Calculated properties

* Fe9Mg3NO15 (space group R3m, rhombohedral): DFT (r2SCAN) V/N 10.6 A^3/atom
* La2NiS6Zn (space group P21/c, monoclinic): r²SCAN+rVV10 V/N 20.2 A^3/atom
* Co4HfSbSn2Ti2 (space group Imm2, orthorhombic): DFT-PBEsol V/N 15.8 A^3/atom
* Fe4O9Ta2 (space group C2, monoclinic): r²SCAN+U+rVV10 V/N 11.2 A^3/atom
* Y2MgCo5Ni4 (space group Cm): DFT (r2SCAN) V/N 13.9 A^3/atom
* H6NiV2 (space group Cm, monoclinic): DFT (r2SCAN) V/N 6.4 A^3/atom
* BiCu2InTe4 (space group Pm, monoclinic): r²SCAN+rVV10 V/N 29.6 A^3/atom
* Co2LiPd2ScSn2 (space group P4mm, tetragonal): DFT (r2SCAN) V/N 15.5 A^3/atom
* CuZn2O3 (space group Imm2): DFT (r2SCAN) V/N 10.1 A^3/atom
* V2CuSn (space group I4/mcm): DFT (r2SCAN) V/N 15.9 A^3/atom
* CoI7TiY (space group P-1, triclinic): r²SCAN+U+rVV10 V/N 37.8 A^3/atom
* BaCa2FeLaMnNb2O12 (space group Cc, monoclinic): r²SCANh V/N 12.7 A^3/atom
* Al6C3N2 (space group R-3m, rhombohedral): DFT (r2SCAN) V/N 10.8 A^3/atom [experiment: volume = 11.08 Å³/atom (diffraction)]
* Co3V5Y (space group Pmm2, orthorhombic): DFT (r2SCAN) V/N 14.2 A^3/atom
* FeHf2Nb (space group P3m1, trigonal): DFT (r2SCAN) V/N 18.2 A^3/atom
* AlLa3O9Sc2 (space group P-3c1, trigonal): DFT (r2SCAN) V/N 12.5 A^3/atom
* F9GeNOTi (space group P212121, orthorhombic): DFT (r2SCAN) V/N 13.5 A^3/atom
* YPSe3 (space group P212121): r²SCAN+rVV10 V/N 24.6 A^3/atom
* PtTe (space group R-3m, rhombohedral): DFT (r2SCAN) V/N 23.6 A^3/atom [experiment: volume = 22.65 Å³/atom (diffraction)]
* O6Tl2W (space group Pbcn, orthorhombic): r²SCAN+rVV10 V/N 12.9 A^3/atom
* Al2WO5 (space group P-1): hybrid DFT (HSE06) V/N 10.9 A^3/atom
* H6IrMgNa (space group P4/nmm, tetragonal): DFT (r2SCAN) V/N 9.1 A^3/atom
* AuGaHfO3 (space group P-1): DFT (r2SCAN) V/N 13.7 A^3/atom
* AgLuSrTe3 (space group Cmcm, orthorhombic): r²SCAN+rVV10 V/N 29.8 A^3/atom